Sr2HfTiSe6 (P4mm, no. 99), pressure: 1 GPa; DFT-r2SCAN; V/N 26 Å³/atom
MnCr2O8 (P-3, no. 147), magnetic configuration: parallel; r²SCAN+rVV10; V/N 13 Å³/atom
Pb3MgTeSSe2 (C2/m, no. 12); DFT-r2SCAN; V/N 28 Å³/atom
Ca3Y (Cmmm, no. 65), pressure: 4 GPa; DFT-PBEsol; V/N 32 Å³/atom
LaAuIn5 (P4/mmm, no. 123); r²SCAN+SOC; V/N 25 Å³/atom
BaPd2Sb2 (I4/mmm, no. 139), uniaxially strained by +1.2% along [100]; PET-MAD-S 1.6 (machine-learned potential); V/N 25 Å³/atom
BaIn3 (Pm-3m, no. 221); WC; V/N 30 Å³/atom
SrMgSi (Pnma, no. 62), uniaxially strained by +1% along [100]; DFT-r2SCAN; V/N 25 Å³/atom
YNi2Ge2 (P4/nmm, no. 129); PET-OMat-S (machine-learned potential); V/N 16 Å³/atom
LaZr (Pm-3m, no. 221); DFT-PBEsol; V/N 27 Å³/atom
PtZn7 (Fm-3m, no. 225), biaxial ε∥ = +1.5%, (110) plane; SevenNet-0 (machine-learned potential); V/N 14 Å³/atom
K2BaCd2Te4 (C2/m, no. 12); DFT-HSE06; V/N 40 Å³/atom
WHfSSe2Te (P3m1, no. 156); SCAN+rVV10; V/N 23 Å³/atom
Pt2Ni3Pb4 (P3m1, no. 156); r²SCAN+rVV10; V/N 19 Å³/atom
HfTa2Si2C5 (R3m); PET-OMAD-S (machine-learned potential); V/N 13 Å³/atom
Na2LiCa6N3Se3 (C2/m, no. 12); PET-MAD-S 1.6+D3(BJ) (machine-learned potential); V/N 19 Å³/atom
Cu5Zn2Al (I4/mmm, no. 139); DFT-HSE06; V/N 13 Å³/atom
Ga7P3AsSb3 (Imm2); PET-OMAD-S (machine-learned potential); V/N 20 Å³/atom
Ru4Rh2NiAl7 (C2/m); DFT-HSE06; V/N 13 Å³/atom
C6H12N2O8 (P-1); rVV10; V/N 9 Å³/atom [measured: volume = 8.99 Å³/atom (120 K, diffraction)]
Nb6WPd (I4/mmm); DFT-HSE06; V/N 17 Å³/atom
Ca2Pd2Zn (Immm, no. 71); MACE-MPA-0 (machine-learned potential); V/N 22 Å³/atom
Fe6AlSnC2 (Fm-3m); DFT-PBEsol; V/N 10 Å³/atom
Hf4O5 (I4/m, no. 87); DFT-r2SCAN; V/N 12 Å³/atom
Ti3Co2PtSi3 (Cm, no. 8); DFT-r2SCAN; V/N 15 Å³/atom
LuVO3 perovskite, pressure: 5 GPa; PET-OMat-S (machine-learned potential); V/N 11 Å³/atom
NbW2S3Te3 (Cm); r²SCAN+D3(BJ); V/N 23 Å³/atom
TaAl6 (C2/m); PET-OMAD-S (machine-learned potential); V/N 16 Å³/atom
C40 CrSi2 (P6_222, no. 180), uniaxially strained by +0.5% along [0001]; SevenNet-l3i5 (machine-learned potential); V/N 12 Å³/atom [measured: unstrained CrSi2 (P6422): volume = 12.02 Å³/atom (diffraction)]
PtSi4 (Ccce, no. 68), pressure: 2.5 GPa; PET-OMAD-S (machine-learned potential); V/N 15 Å³/atom
NiCuAl (Imma, no. 74); MACE-MPA-0 (machine-learned potential); V/N 13 Å³/atom
FeCoSi (Pnma, no. 62), biaxial ε∥ = -1.2%, (010) plane; DFT-PBEsol (remark: doubtful: the cells may be in different spin or electronic states, so their differences needn't come from the stated change); V/N 10 Å³/atom